| Formula | Symmetry | System | Method | Remark | Result | measured |
|---|---|---|---|---|---|---|
| Ti3N2O3 | Cmc21 | +2.4% biaxial strain in the (001) plane | PBE | - | harmonic average of the effective mass of holes over crystal directions 1.477 mₑ; energy difference ΔE with respect to the unstrained lattice 14.83 meV/atom; direction-averaged in-plane stress σ_ip (positive for tension) 8.255 GPa | - |
| trigonal HgCdS2 | P3m1, trigonal | - | Stillinger-Weber (force field) | - | volume per atom 25.0 Å3/atom | - |
| CaCO3 | Pnma | +1.6% biaxial strain in the (001) plane | r²SCAN | - | unit-cell edge length a 6.707 angstrom; unit cell dimension b 8.653 angstrom; cell parameter along the c axis 4.331 angstrom; crystallographic density D_x 2.645 g/cm^3; ⟨d_NN⟩ 1.507 angstrom; minimum first-shell distance around C 1.283 angstrom | CaCO3 (aragonite, Pnma): a = 4.96, b = 7.964, c = 5.742 Å (single crystal, 300 K, Pmcn setting, single-crystal XRD, on the paper's own axes); unstrained CaCO3 (aragonite, Pnma): density 2.94 g/cm³ (specific gravity) |
| orthorhombic CoAsP | Pbca, orthorhombic | - | PBE | - | highest spin moment of any atom 0.000 μB | - |
| trigonal PtNiGe3 | P3m1, trigonal | - | LDA | doubtful: it includes the strain energy of another functional's geometry | E_form -0.13 eV/atom | - |
| tetragonal Sr2ZrTaO6 | P4/mmm, tetragonal | - | PBEsol | - | crystallographic density D_x 6.653 g/cm^3; ⟨d_NN⟩ 2.192 angstrom; unit-cell edge length a 4.077 angstrom; cell parameter along the c axis 8.159 angstrom; mean Ta-site bond distance (CN = 6) 2.022 angstrom | - |
| monoclinic W2V2S5Te3 | Cm, monoclinic | +2.4% (100) biaxial strain | PBE+D3(BJ) | - | volume per atom 19.9 Å3/atom | - |
| monoclinic Cr2VTe4 | C2/m, monoclinic | -3% (001) biaxial strain | LDA | - | net magnetic moment μ 1.01 μB/atom | - |
| tetragonal SnSi4C5 | I-4m2, tetragonal | - | r²SCAN | - | harmonic average of the effective mass of holes over crystal directions 0.516 mₑ; G_Hill 167.5 GPa; isotropic Young's modulus in the Voigt–Reuss–Hill (VRH) scheme 395.4 GPa; C11 469.1 GPa; C12 24.14 GPa | - |
| trigonal Mo2Se3Te | P3m1, trigonal | +1.2% (0001) biaxial strain | HSE06@PBE | - | computed bandgap energy 0.98 eV | Mo2Se3Te (alloy, P63/mmc): optical gap 1.42 eV (1 layer, photoluminescence peak) |
| monoclinic ScAlSi2O7 | C2, monoclinic | - | SevenNet-l3i5 (machine-learned potential) | - | K_0 166 GPa | - |
| AgMoP2Se6 | C2 | - | rev-vdW-DF2 | - | mean Mo-site bond distance (CN = 6) 2.625 angstrom | - |
| monoclinic SnGe | C2/m, monoclinic | +1.5% (001) biaxial strain | GFN1-xTB (tight binding) | without LO-TO splitting | ω_max(Γ) 215 1/cm | - |
| monoclinic NbMoSe4 | Cm, monoclinic | -1.5% uniaxial strain parallel to [100] | rev-vdW-DF2 | - | electronic density of states near the Fermi level (within about 0.2 eV) 0.615 states/eV per atom; energy difference ΔE with respect to the unstrained lattice 1.019 meV/atom; uniaxial stress (tension positive) -0.936 GPa | - |
| monoclinic In6TeSe2S3 | Cm, monoclinic | -2.4% uniaxial strain parallel to [100] | PET-MAD-S 1.6+D3(BJ) (machine-learned potential) | - | energy difference ΔE with respect to the unstrained lattice 3.068 meV/atom; uniaxial stress (tension positive) -1.418 GPa | - |
| Hf2WVO8 | C2/m | - | PBEsol | doubtful: it includes the strain energy of another functional's geometry | E_form -2.89 eV/atom | - |
| monoclinic MnSb2Se4 | C2/m, monoclinic | magnetic ordering: ferromagnetic | LDA | - | highest spin moment of any atom 4.135 μB | - |
| 4H-ZnS | P63mc, hexagonal | -1.5% (0001) biaxial strain | PBEsol | - | computed lowest direct bandgap 2.061 eV | unstrained ZnS (4H, P63mc): band gap 3.85 eV |
| rhombohedral HgBiO2 | R-3m, rhombohedral | - | PBE+D3(BJ) | - | E_form -0.63 eV/atom | - |
| Hf2P | P-62m | +1.5% biaxial strain in the (0001) plane | r²SCAN | - | relative change in the (0001) interplanar spacing -1.248 % | - |
| monoclinic Ga2Al2GeO8 | C2/m, monoclinic | - | PBEsol | - | E_form -2.35 eV/atom | - |
| rhombohedral Li2TaNbO6 | R-3, rhombohedral | under 6 GPa | SevenNet-0 (machine-learned potential) | - | volume per atom 10.5 Å3/atom | - |
| PtCoNi2Ge2Si2 | Pm | -0.5% biaxial strain in the (010) plane | PBEsol | - | unit-cell edge length a 5.255 angstrom; unit cell dimension b 3.440 angstrom; cell parameter along the c axis 5.788 angstrom; crystallographic density D_x 9.092 g/cm^3; ⟨d_NN⟩ 2.309 angstrom; minimum first-shell distance around Ni 2.271 angstrom | - |
| trigonal InBNP | P3m1, trigonal | - | rev-vdW-DF2 | - | electronic density of states near the Fermi level (within about 0.2 eV) 0.357 states/eV per atom | - |
| orthorhombic Pb2ZrTiO6 | Pmm2, orthorhombic | - | LDA | without LO-TO splitting | ω_max(Γ) 741 1/cm | - |
| ZrHf3O8 | Cmmm | on the lattice of ZrTi3O8 | B3LYP | - | computed lowest direct bandgap 6.127 eV | - |
| rhombohedral Hg2AsBr | R3m, rhombohedral | - | PBE+D3(BJ) | - | volume per atom 31.8 Å3/atom | - |
| monoclinic GeSi2O6 | C2, monoclinic | +1.5% uniaxial strain parallel to [001] | rigid-ion Morse (force field) | - | volume per atom 13.9 Å3/atom | - |
| hexagonal InGaO3 | P63/mmc, hexagonal | -1% (0001) biaxial strain | PBEsol | - | volume per atom 11.5 Å3/atom | unstrained InGaO3 (P63/mmc): volume 11.42 Å³/atom (diffraction) |
| monoclinic InI3 | P21/c, monoclinic | +1.5% (001) biaxial strain | PET-MAD-S 1.6+D3(BJ) (machine-learned potential) | - | volume per atom 43.6 Å3/atom | - |
| GaAlO3 | R32 | +1.5% biaxial strain in the (0001) plane | HSE06@PBE | - | computed lowest direct bandgap 5.551 eV | GaAlO3 (alloy, R-3c): band gap 6.45 eV (film, XPS energy-loss onset) |
| orthorhombic NaLaZr2O6 | Amm2, orthorhombic | - | vdW-DF-cx | - | computed lowest direct bandgap 3.378 eV | - |